{"compound": "MgPb3S4", "space_group": "R-3m", "method": "GGA-PBEsol", "lowest optical phonon frequency at Γ (imaginary shown as negative) [1/cm]": 41.06}
{"compound": "AgTi₃", "space_group": "P4/nmm, No. 129", "system": "(100) face, 4.3 Å slab", "method": "r²SCAN", "remark": "doubtful: the cell's symmetry or starting geometry may have kept it from a lower structure", "density of states N(E) averaged over approximately EF ± 0.2 eV [states/eV per atom]": 1.167}
{"compound": "O₂Si", "space_group": "P2₁/c, No. 14", "system": "Ge_{Si} (site 3 of 4), 1/16 substitution", "method": "r²SCAN0", "calculated largest energy gap near the Fermi level [eV]": 8.505, "calculated gap between the highest occupied and lowest unoccupied levels [eV]": 8.505, "observed": "undoped O2Si (amorphous, fused silica): band gap = 9.0 eV (298 K)"}
{"compound": "delafossite CuGaO₂", "space_group": "R3̄m, No. 166", "system": "Na_{Ga}, doped with 14.3% sodium", "method": "HSE", "calculated largest energy gap near the Fermi level [eV]": 1.467, "calculated gap between the highest occupied and lowest unoccupied levels [eV]": 0.000, "cell spin magnetic moment [Bohr magnetons]": 2, "maximum local spin moment [Bohr magnetons]": 0.298, "observed": "undoped CuGaO2 (R-3m): band gap = 2.55 eV (powder, optical absorption)"}